Calculated properties

At the PBEsol level, Co5GaC2 (space group Immm) (+1% biaxial strain in the (001) plane, other dimensions held) shows a magnetic moment per atom of 0.0 μB/atom.
At the LDA level, MnNi5Al4 (space group P4/mmm, tetragonal) shows a magnetic moment per atom of 0.4 μB/atom.
According to SCAN, Ca2MnBr6 (space group R-3) has a magnetic moment per atom of 0.6 μB/atom.
At the r2SCAN level, Gd3Cd7 (space group Cmmm, orthorhombic) shows a magnetic moment per atom of 2.3 μB/atom.
At the PBEsol level, Fe2AlB2 MAB phase (uniaxially strained by +2.4% along [100]) shows a magnetic moment per atom of 0.5 μB/atom. When unstrained Fe2AlB2 (Cmmm) is measured, the saturation moment per atom is 0.48 μB (2 K, saturation magnetisation).
According to PBEsol, PuGa (space group R-3m) (remark: not the ground state) has a magnetic moment per atom of 2.1 μB/atom.
At the PBEsol level, Ca2VO4 (space group I4/mmm) (on the lattice of Sr2VO4) shows a magnetic moment per atom of 0.1 μB/atom.
According to r2SCAN, Co2Cu3In5 (space group P3m1) (at 12 GPa) has a magnetic moment per atom of 0.2 μB/atom.